Computed values

According to r²SCAN+rVV10, LaGeSbO6 (space group P312) has a net moment of 0.00 μB per atom. According to r²SCAN, the strontium calcium germanide SrCaGe (space group P4/nmm, #129) has a net moment of 0.00 μB per atom. At the r²SCAN+rVV10 level, the magnesium niobium oxide MgNbO₄ (space group P1̄, #2) shows a net moment of 0.00 μB per atom. According to HSEsol, the strontium nickel uranium oxide Sr₂NiUO₆ (space group P2₁/c, #14) has a calculated least direct gap of 3.28 eV, a density of 7.18 g/cm³ and an energy above competing phases of 29 meV/atom. According to the study of doping limits (r²SCAN, against HSE06's band edges), 3C-AlN has a n-type doping limit below the conduction-band bottom of -1.59 eV and a p-type doping limit above the valence-band top of 0.44 eV. At the r²SCAN level, the (131) face of scandium magnesium cobalt boride ScMgCo₄B₄ (space group Cmmm, #65) (no spin) shows a work function of 4.43 eV. At the GGA-PBEsol level, Nb4N5 (space group I4/m) (compare: elements) shows a volume in PBEsol of 11.03 Å³ per atom and a formation energy in PBEsol of -1.220 eV per atom. In the lab, Nb4N5 (I4/m) shows a volume of 11.28 Å³/atom (diffraction). At the HSE level, the mercury phosphide HgP (space group C2/m, #12) shows a calculated least direct gap of 1.27 eV and a calculated band gap with spin-orbit coupling of 0.46 eV. According to r²SCAN, the Sc-Co-In compound Sc₅Co₂In₄ (space group Pbam, #55) has a largest atomic moment of 1.03 μB, a magnetisation of 0.00 T, a size of the spin polarisation at Fermi level of 0.00 % and a lead of parallel spins over the best other order of -10 meV per magnetic atom. According to r²SCAN, a neutral O vacancy in double perovskite Ba₂MgMoO₆ has an energy of a vacancy of the most electronegative element of 4.94 eV. At the r²SCANh level, the copper gold gallium oxide Cu₇AuGa₈O₁₆ (space group C2/m, #12) shows a volume of 10.9 Å³ per atom. At the r²SCAN level, the (310) face of dysprosium indium germanide Dy₂InGe₂ (space group P4/mbm, #127) shows a work function of 3.58 eV. According to r²SCAN+rVV10, beta-TaON has a bulk modulus of 299 GPa. According to r²SCAN+rVV10, the scandium ruthenium telluride Sc₇Ru₂Te₂ (space group Imm2, #44) (remark: the magnetic order is undecided) has a net moment of 0.00 μB per atom. At the the Bethe-Salpeter equation (on r²SCAN's bands) level, the rubidium neodymium telluride RbNdTe₄ (space group P4/nbm, #125) (gap: HSE06) shows a binding energy of the lowest singlet exciton by the Bethe-Salpeter equation of 0.103 eV and a separation of the lowest singlet from the first that isn't dark of 103 meV. According to r²SCAN, V₇₂ZnGe₂₃N₂₄ (space group Fmm2, #42) (remark: the magnetic order is undecided) has a largest atomic moment of 0.67 μB, a magnetisation of 0.01 T and a size of the spin polarisation at Fermi level of 2 %. According to r²SCAN, the (21-1) surface of HfZr4N (space group C2/c) has a work function of 3.31 eV. At the r²SCAN level, Ca4AuZn3 (space group Pmm2) shows an energy of formation of -0.41 eV per atom. At the r²SCAN+rVV10 level, Nb5Se2 (space group I4/mmm) shows a density of 7.82 g/cm³, an energy above competing phases of 13 meV/atom, a cohesive energy of 6.10 eV/atom and a states at Fermi level of 0.62 per eV per atom. At the r²SCAN+rVV10 level, orthorhombic YCrO₃ shows a largest atomic moment of 2.33 μB, a magnetisation of 0.00 T and a lead of parallel spins over the best other order of -37 meV per magnetic atom. In experiments on it, the ordered moment is 3 μB (orthorhombic perovskite, for Cr, neutron diffraction). According to the study of doping limits (r²SCAN, against HSE06's band edges), In8SbP7 (space group F-43m) has a n-type doping limit below the conduction-band bottom of -0.99 eV, a p-type doping limit above the valence-band top of -0.41 eV and a lower doping limit of -0.99 eV. At the DD-r²SCANH with spin-orbit coupling level, the strontium magnesium oxide SrMg₂O₃ (space group Immm, #71) shows an excess of the least direct gap over the band gap by DD-r2SCANH of 0.00 eV. According to r²SCAN+rVV10, interstitial Zn in Hg3ZnSe4 (space group I-42m) has a voltage for one added Zn atom of -0.46 V, a volume that one added Zn atom takes up of 10.2 Å³ and a change of the cell's net moment with one Zn atom added of 0.00 μB. At the HSE level, the lanthanum bismuth oxide La₃Bi₅O₁₂ (space group I4̄3m, #217) shows a volume of 18.3 Å³ per atom. At the r²SCAN level, the (011) face of Co-Al compound CoAl₄ (space group Imma, #74) (no spin) shows a work function of 3.83 eV. According to r²SCAN, the cerium manganese silicide CeMnSi₂ (space group Cmcm, #63) has an energy of formation of -0.65 eV per atom. According to r²SCAN, Sc5MgIn3 (space group P63/mcm) has an energy of formation of -0.46 eV per atom. According to r²SCAN, the (103) surface of Ti6Mn5Al (space group Immm) has a surface energy of 1.75 J/m². According to r²SCAN+rVV10, the calcium indium nitride Ca₄InN (space group Cmcm, #63) has an energy of formation of -0.72 eV per atom. According to r²SCAN, the Zr-W-Al compound ZrWAl₆ (space group P4/mmm, #123) has a shear modulus of 99 GPa and a Young's modulus of 239 GPa. At the r²SCAN level, the (001) face of rubidium zinc arsenide RbZn₄As₃ (space group P4/mmm, #123) (remark: may be polar) shows a surface energy of 0.72 J/m². According to HSE, ZnGaON (space group Pmc2₁, #26) has a calculated least direct gap of 1.81 eV, a calculated band gap with spin-orbit coupling of 1.77 eV, a density of 5.83 g/cm³ and an energy above competing phases of 77 meV/atom.